| formula | space group | case | experimental value | functional | remark | result |
|---|---|---|---|---|---|---|
| rock-salt titanium nitride | - | - | Poisson's ratio = 0.22, longitudinal speed of sound = 9.4 km/s (Brillouin scattering), transverse speed of sound = 5.72 km/s (Brillouin scattering), Debye temperature = 650 K | PBEsol | - | Γ-point frequency of the computational cell's topmost phonon branch 565.0 cm-1; ν_H 0.222; longitudinal sound speed in the polycrystalline material 10.19 km s⁻¹; transverse acoustic velocity v_T in polycrystalline form 6.090 km s⁻¹; θ_D from elastic constants 954.1 K |
| ordered Ga0.25Al0.25In0.5N | No. 7 | - | - | r2SCAN | - | Γ-point frequency of the computational cell's topmost phonon branch 707.1 cm-1; ΔH_mix relative to GaAl3N4 (Pmn21) and GaIn3N4 (Pmn21) 5.009 meV atom⁻¹ |
| AgHg2InSe2S2 | No. 8 | - | - | GAM | - | Γ-point frequency of the computational cell's topmost phonon branch 253.6 cm-1 |
| yttrium orthoaluminate | No. 74 | - | - | r²SCAN+D3(BJ)-ATM | - | Γ-point frequency of the computational cell's topmost phonon branch 784.8 cm-1 |
| Na3Eu2BiS6 | No. 12 | - | - | r2SCAN | doubtful: the cells may be in different spin or electronic states, so their differences needn't come from the stated change | Γ-point frequency of the computational cell's topmost phonon branch 242.7 cm-1 |
| SrCu2Te2 | No. 69 | - | - | PET-OMat-S (machine-learned potential) | - | Γ-point frequency of the computational cell's topmost phonon branch 143.9 cm-1 |
| Ca3Mg3N4 | No. 5 | - | - | r²SCAN+D4 | - | Γ-point frequency of the computational cell's topmost phonon branch 522.1 cm-1 |
| SnSeS | No. 10 | - | - | r²SCAN+rVV10 | - | Γ-point frequency of the computational cell's topmost phonon branch 317.1 cm-1; ΔH_mix relative to SnSe2 (R-3m) and SnS2 (R-3m) 6.539 meV atom⁻¹ |
| MnCN2 | P-6m2 | on the lattice of FeCN2 | - | PET-OMat-S (machine-learned potential) | - | Γ-point frequency of the computational cell's topmost phonon branch 2091 cm-1 |
| ordered Mg0.5Cd0.5B2C2 | No. 10 | - | - | PBEsol | - | Γ-point frequency of the computational cell's topmost phonon branch 1142 cm-1 |
| SnPb4S2Se3 | No. 44 | - | - | PBEsol | doubtful: differences from other cells or methods may come from unequal k-meshes, smearings or other settings | Γ-point frequency of the computational cell's topmost phonon branch 198.8 cm-1 |
| FeCoNiZnN | No. 47 | - | - | PET-OMat-S (machine-learned potential) | - | Γ-point frequency of the computational cell's topmost phonon branch 679.4 cm-1 |
| SrCaRuH6 | No. 216 | - | - | r2SCAN | - | Γ-point frequency of the computational cell's topmost phonon branch 1818 cm-1; ΔH_mix relative to Sr2RuH6 (Fm-3m) and Ca2RuH6 (Fm-3m) 11.93 meV atom⁻¹ |
| ordered Cu2SnSTe0.5Se1.5 | No. 1 | - | - | PBEsol | - | Γ-point frequency of the computational cell's topmost phonon branch 294.2 cm-1; ΔH_mix relative to Cu2SnSSe2 (Cmc21) and Cu2SnSTe2 (Cmc21) 5.170 meV atom⁻¹ |
| GaTeI | No. 2 | - | - | rVV10 | - | Γ-point frequency of the computational cell's topmost phonon branch 232.2 cm-1 |
| BiSbS2Br2 | No. 2 | - | - | r²SCAN+D3(BJ) | - | Γ-point frequency of the computational cell's topmost phonon branch 323.6 cm-1; ΔH_mix relative to SbSBr (C2/m) and BiSBr (C2/m) -8.442 meV atom⁻¹ |
| ordered NaAl0.5In0.5H4 | No. 38 | - | - | r²SCAN+D3(BJ)-ATM | - | Γ-point frequency of the computational cell's topmost phonon branch 1846 cm-1; ΔH_mix relative to NaInH4 (Cmcm) and NaAlH4 (Cmcm) 2.378 meV atom⁻¹ |
| Ta2V2WCr | No. 99 | - | - | SevenNet-0 (machine-learned potential) | - | Γ-point frequency of the computational cell's topmost phonon branch 266.4 cm-1; ΔH_mix relative to Ta4WCr (P4/mmm) and V4WCr (P4/mmm) 13.95 meV atom⁻¹ |
| K2InBiI4Br2 | No. 1 | - | - | HSE06 | - | Γ-point frequency of the computational cell's topmost phonon branch 133.4 cm-1; ΔH_mix relative to K2InBiBr6 (R3) and K2InBiI6 (R3) 4.387 meV atom⁻¹ |
| CsInO2 | R-3m | - | - | r²SCAN+D4 | - | Γ-point frequency of the computational cell's topmost phonon branch 466.4 cm-1 |
| Hf3In | Fmmm | - | - | HISS | - | Γ-point frequency of the computational cell's topmost phonon branch 169.7 cm-1 |
| NiTe5 | No. 10 | - | - | PET-OMat-S (machine-learned potential) | - | Γ-point frequency of the computational cell's topmost phonon branch 216.9 cm-1 |
| Ag2SiS3 | No. 44 | - | - | PBEsol | doubtful: it relaxed to a cell whose proportions differ from the given one's by over 8% | Γ-point frequency of the computational cell's topmost phonon branch 568.0 cm-1 |
| Ag2CaPbCl6 | No. 146 | - | - | r2SCAN | - | Γ-point frequency of the computational cell's topmost phonon branch 230.3 cm-1 |